With GLLB-SC, we obtain for PbGeO2 (space group Pnma, #62) (on the lattice of CdGeO2) a harmonic average of the effective mass of holes over crystal directions of 0.554 mₑ. With SevenNet-l3i5 (machine-learned potential), we obtain for CuInO3 (space group R3m, #160) a V/N of 11.7 Å^3/atom. Calculations on SrPbHf2O6 (space group Amm2, #38) (-0.8% uniaxial strain along [010]) with PET-OMat-S+D3(BJ) (machine-learned potential) yield a V/N of 13.8 Å^3/atom. Calculations on CSi7 (space group P3m1, #156) (at 6 GPa) with RPBE yield a computed band gap E_g of 0.00 eV. Calculations on lutetium nickel borocarbide (LuNi2B2C) (space group I4/mmm, #139) with PW91 yield a V/N of 10.6 Å^3/atom. Calculations on NbGe2 (space group I4/mmm) (started as Immm) with PBE yield a computed band gap E_g of 0.00 eV. Measurements on NbGe2 (P6222) find a band gap of 0 eV (a metal, no gap). With HSE03, we obtain for α-quartz silica (+3% biaxial strain in the (11-20) plane, other dimensions held) a computed band gap E_g of 6.98 eV. Measurements on unstrained SiO2 (quartz, P3121) find a band gap of 9.0 eV (approximate). Calculations on RhCu (space group Cmmm, #65) with MACE-MPA-0 (machine-learned potential) (remark: without LO-TO splitting) yield a highest phonon wavenumber at q = 0 (without LO–TO splitting) of 220 cm-1. With PBEsol, we obtain for MoFeB2 (space group Pmc21, #26) a mass per unit volume of 7.895 g/cm^3, a mean nearest-neighbor separation of 1.987 angstrom, a cell parameter a of 2.974 angstrom, a b lattice parameter of 4.328 angstrom, a c of 5.668 angstrom and a ⟨d⟩ from the Mo site to its 7 NNs of 2.287 angstrom. With MACE-MPA-0 (machine-learned potential), we obtain for ordered AlP0.5As0.5 (space group P3m1, #156) (+1% biaxial strain in the (0001) plane) a V/N of 22.4 Å^3/atom. With r²SCAN, we obtain for RuCo2NiSi8 (space group Cm, #8) (at 4 GPa) a maximum distance from Ru to its first-shell neighbors of 2.417 angstrom and a volume change of -1.971 %. With TPSS, we obtain for rhombohedral antimony (space group R-3m, #166) (remark: doubtful: the k-mesh, or the interpolation on it, may be too coarse) a DOS near E_F (about ±0.4 eV) of 0.188 states/eV per atom. Calculations on 1T-tungsten ditelluride (space group P-3m1, #164) with LDA (remark: doubtful: it includes the strain energy of another functional's geometry) yield a ΔE (vs. Pmn21 phase) of 218.0 meV per atom. Calculations on AlGa2P3 (space group I-4m2) with PBEsol yield a V/N of 20.2 Å^3/atom. Calculations on Li3AuBr4 (space group I4/mmm, #139) with PBE yield a computed band gap E_g of 0.00 eV. Calculations on GdScO3 (space group Pnma) with PBEsol yield a V/N of 12.3 Å^3/atom. Measurements on it find a volume of 12.47 Å³/atom (diffraction). Calculations on ReMoS6 (space group P4/mmm) (at 4 GPa) with PBEsol (remark: doubtful) yield a DOS near E_F (about ±0.2 eV) of 0.788 states/eV per atom. With r²SCAN, we obtain for ordered VWSn0.25Si0.75 (space group P-43m, #215) a DOS near E_F (about ±0.4 eV) of 0.691 states/eV per atom, a spin polarization around the Fermi energy of -18.35 % and a maximum atom-resolved spin moment of 1.695 μ_B. Calculations on Na3Hg (space group Fm-3m, #225) (at 3 GPa) with LDA yield a DOS near E_F (about ±0.2 eV) of 0.388 states/eV per atom and a mean magnitude of the group velocity on the Fermi surface of 8.429 10⁵ m/s. Calculations on Ge2SbScTe5 (space group P3m1) (-1% uniaxial strain along [1-100]) with GLLB-SC yield a harmonic average of the effective mass of holes over crystal directions of 0.125 mₑ. Calculations on 2H-copper gallium oxide (-1.5% biaxial strain in the (0001) plane) with mBJ yield a computed E_g^dir of 2.376 eV. Measurements on unstrained CuGaO2 (Pna21) find a band gap of 1.47 eV (powder, diffuse reflectance absorption edge). Calculations on B20 RuGe (space group P213) (-1% biaxial strain in the (111) plane) with HSE06 (remark: doubtful: the step to a band edge, which was taken from another method's bands, may not hold here) yield a computed band gap E_g of 0.56 eV. Experiment gives unstrained RuGe (B20 cubic, P213) a band gap of 0.15 eV (ceramic, electrical resistivity). With PBE+D3(BJ), we obtain for NbSnSe2Te2 (space group P2/m) (-1.5% biaxial strain in the (001) plane) a cell parameter a of 6.025 angstrom, a b lattice parameter of 3.619 angstrom, a c of 7.113 angstrom, a mass per unit volume of 6.689 g/cm^3, a mean nearest-neighbor separation of 2.683 angstrom and a shortest center-to-vertex distance in the Te coordination polyhedron of 2.800 angstrom. Calculations on Mo4S7Se (space group Pm) (+1.5% uniaxial strain along [010]) with GFN1-xTB (tight binding) (remark: doubtful: it relaxed to a cell whose proportions differ from the given one's by over 8%) yield a V/N of 18.4 Å^3/atom.